Within rVV10, N substituting for O (N_O) in α-SnO [P4/nmm] (dopant: N, 12.5%) is found to have a density of states within about 0.4 eV of the Fermi level of 0.134 states/eV per atom.
Within PBE+D3(BJ), a 2D sheet of In₅GaSe₆ [Cm] (layer number N = 1) is found to have a cleavage energy of 0.31 J/m².
Within GGA-PBEsol, ordered Hf₀.₅Zr₀.₅H₂(0 1 0) surface [C2/m] (slab thickness = 5.3 Å) is found to have a work function of 2.21 eV.
CaAl₂Si₂(11-20) surface [P-3m1] (slab thickness = 6.2 Å) was studied in GGA-PBEsol, where its density of states within about 0.2 eV of the Fermi level equals 0.287 states/eV per atom.
Within vdW-DF2, chalcopyrite In₀.₅Ga₀.₅P(1 1 0) surface (slab thickness = 8.0 Å) (remark: doubtful: it includes the strain energy of another functional's geometry) is found to have a surface energy of 0.65 J/m².
ordered Mg₀.₅Zn₀.₅Al₂Se₄ [F-43m] was studied in r²SCAN (remark: doubtful: it includes the strain energy of another functional's geometry), where its formation energy equals -1.03 eV per atom.
ordered Ba₀.₇₅Sr₀.₂₅ [Fm-3m] was studied in SevenNet-l3i5 (machine-learned potential), where its volume equals 62.8 Å³ per atom.
YScAlN₃(11-20) surface [P3m1] (slab thickness = 9.5 Å) was studied in GGA-PBEsol, where its ionization energy equals 3.21 eV.
Within DFT-LDA, FeNiB₂(1 0 0) surface [Pmn2₁] (slab thickness = 7.7 Å) (remark: doubtful: it includes the strain energy of another functional's geometry) is found to have a surface energy of 3.74 J/m².
Within GGA-PBE, a neutral Sr-site vacancy (V_Sr) (site 3 of 3) in Sr₅CdO₆ [Pmmm] (24-atom cell, μi = μi(pure element)) (remark: doubtful: it includes the strain energy of another functional's geometry) is found to have a formation energy of 7.66 eV.
Within GGA-PBE, InBi(0 0 1) surface [P4/nmm] (slab thickness = 15.0 Å) is found to have a work function of 4.32 eV.
Within PBE+D3(BJ), ordered AlP₀.₅As₀.₅ [R3m] is found to have a calculated widest gap near the Fermi level of 1.416 eV and a calculated gap between filled and empty levels of 1.416 eV.
Within GGA-PBEsol, a neutral Pd self-interstitial (Pdᵢ) in PdSeS [Pca2₁] (24 atoms/cell) is found to have a largest shift of a host atom of 0.599 Å.
Within GGA-PBEsol, Se substituting for As (Se_As) in ordered Ta₀.₅Nb₀.₅As₀.₂₅P₀.₇₅ [C2] (substituted fraction x = 1/4) is found to have a lattice constant a of 4.728 Å, a lattice constant b of 11.38 Å, a lattice constant c of 4.728 Å, a mean distance from the doped site to its 6 nearest neighbours of 2.571 Å and a change in volume per atom of -0.013 %.
Within DFT-LDA, a neutral C self-interstitial (Cᵢ) in NbMoC₂ [P-3m1] (36-atom cell, μi = μi(pure element)) (remark: doubtful: it includes the strain energy of another functional's geometry) is found to have a formation energy of 1.16 eV.
Within DFT-LDA, BeMgO₂(11-20) surface [P3m1] (slab thickness = 9.1 Å) is found to have an ionization energy of 5.72 eV.
The (001) surface of LiGaO2 [I41/amd] (8.5 Å film) was studied in HSE, where its calculated smallest direct gap equals 3.699 eV. Measurements on bulk LiGaO2 (Pna21) find a band gap of 5.2 eV.
A neutral Au-site vacancy (V_Au) in AuCuSn₂ [P-6m2] (32 atoms/cell) was studied in GGA-PBE (remark: doubtful), where its density of states within about 0.4 eV of the Fermi level equals 0.353 states/eV per atom.
delafossite CuInO₂ was studied in GGA-PBEsol, where its lattice constant a equals 3.309 Å, its lattice constant c equals 17.26 Å, its density equals 6.404 g/cm³, its mean distance to the nearest neighbour equals 1.910 Å and its mean distance from In to its 6 nearest neighbours equals 2.183 Å. As measured, CuInO2 (R-3m) has a = 3.292, c = 17.388 Å (diffraction).
Mg₃H₂Cl₄(1 0 0) surface [I4/mmm] (slab thickness = 14.6 Å) was studied in HSE06@PBE, where its calculated band gap equals 5.22 eV.
Mg substituting for Ga in beta-HGaO2 [Pmn21] (1 in 8) was studied in SevenNet-l3i5 (machine-learned potential), where its substitution energy equals -0.17 eV.
Within GGA-PBEsol, In2GaN3 [P3m1] is found to have a lattice constant a of 3.408 Å and a lattice constant c of 16.72 Å.
LiNbS₃(11-20) surface [R3c] (slab thickness = 12.6 Å) was studied in HSE06@PBE, where its calculated smallest direct gap equals 1.889 eV.
CdZnSSe [P3m1] was studied in GGA-PBE, where its volume equals 24.6 Å³ per atom.